Computed values

PBEsol run on BiInGa2O6 (space group P-3m1) finished: effective mass of electrons = 0.24 m_0
PBEsol run on Zn6S5Se (space group No. 156), -3% biaxial strain parallel to (0001), zero out-of-plane strain finished: effective mass of electrons = 0.17 m_0
PBEsol run on Ga3AlAs3Sb (space group Cm) finished: effective mass of electrons = 0.04 m_0
WC run on cubic SrTiO3 finished: effective mass of electrons = 0.58 m_0; vs experiment: electron mass = 1.8 mₑ (roughly, a density-of-states mass, at light doping, below 9 K, from the electronic specific heat, on Nb-doped single crystals)
PBE run on Ga2AlBN4 (space group No. 6) finished: effective mass of electrons = 0.35 m_0
PBEsol run on ordered Sc0.6In0.4N (space group No. 12), +0.5% strain applied along the [001] axis (remark: doubtful: the differences between the cells may be largely numerical noise or rounding) finished: effective mass of electrons = 0.50 m_0
TPSS run on La4Si3O12 (space group No. 148) (remark: doubtful: the result may have an error that comes from the set-up or the analysis) finished: effective mass of electrons = 1.39 m_0
PBEsol run on Li2GeMoO6 (space group No. 148), pressure: 2 GPa (remark: doubtful) finished: effective mass of electrons = 1.49 m_0
PBE run on ordered Ga0.5Al1.5O3 (space group No. 146), (0001) in-plane biaxial strain of +1.2% finished: effective mass of electrons = 0.35 m_0
PBEsol+D3 run on In2GaP3 (space group No. 44), +1.6% strain applied along the [010] axis finished: effective mass of electrons = 0.07 m_0
PBE run on ordered Mg2Ge0.5Si0.5O4 (space group No. 12), at the lattice parameters of Mg4SnSiO8 finished: effective mass of electrons = 0.33 m_0
PBE run on Bi2Te2S, 2D slab, +3.6% uniaxial strain along the shortest lattice vector, other dimensions fixed finished: effective mass of electrons = 0.09 m_0
PBEsol run on HfZr2TiO8 (space group C222), -3% uniaxial strain along [100], other dimensions held finished: effective mass of electrons = 0.80 m_0
PBE run on double perovskite LiLa2TaO6 finished: effective mass of electrons = 2.16 m_0
PBE run on CdAlInTe4 (space group No. 82) finished: effective mass of electrons = 0.14 m_0
PBE run on LuGa2AlO6 (space group No. 8) finished: effective mass of electrons = 0.33 m_0
PW91 run on Na2Mg2CS (space group P4mm), +1.5% biaxial strain in the (001) plane, other dimensions held finished: effective mass of electrons = 0.18 m_0
revPBE run on Li4AsH (space group No. 88), -1.5% strain applied along the [001] axis finished: effective mass of electrons = 0.33 m_0
optB88-vdW run on AlB7As8 (space group Pmm2) finished: effective mass of electrons = 0.34 m_0
LAK run on ordered AlP0.2As0.8 (space group No. 119), at the lattice parameters of Ga5PAs4 (remark: doubtful) finished: effective mass of electrons = 0.38 m_0
r2SCAN+rVV10 run on ScBa2TaO6 (space group No. 25) finished: effective mass of electrons = 0.50 m_0
PBE run on ordered Cd0.5Zn0.5Ga2O4 (space group No. 216), at the lattice parameters of CdZnIn4O8 finished: effective mass of electrons = 0.11 m_0
GFN1-xTB (tight binding) run on WSSe (space group No. 187), (0001) in-plane biaxial strain of -3% finished: effective mass of electrons = 0.50 m_0
WC run on TiSiC2 (space group P63mc) finished: effective mass of electrons = 0.67 m_0
BLYP+D3(BJ) run on 15R-SiC, +1% biaxial strain parallel to (0001), zero out-of-plane strain finished: effective mass of electrons = 0.37 m_0; vs experiment: unstrained SiC (15R, R3m): electron mass = 1 m_e
PBEsol+U run on SrLaZnSbO6 (space group F-43m) finished: effective mass of electrons = 0.28 m_0
r2SCAN run on CdScInO4 (space group No. 160), +1.5% strain applied along the [0001] axis finished: effective mass of electrons = 0.27 m_0
PBEsol run on Zn2SiO4 (space group I-42d), +1.2% uniaxial strain along [001] finished: effective mass of electrons = 0.33 m_0
optB88-vdW run on InTeI (space group No. 14) finished: effective mass of electrons = 1.35 m_0
WC run on PbS (space group No. 194) finished: effective mass of electrons = 0.27 m_0; vs experiment: PbS (Fm-3m): electron mass = 0.16 m_e (300 K, n-type, 1-17e17 cm-3, apparent Faraday mass assuming spherical energy surfaces, Faraday rotation)
PBE run on Sr3Hf2SnO9 (space group P4/mmm), +5.4% shear strain between [110] and [001] finished: effective mass of electrons = 0.42 m_0
PBEsol run on La3YO6 (space group P3m1) (remark: doubtful) finished: effective mass of electrons = 1.68 m_0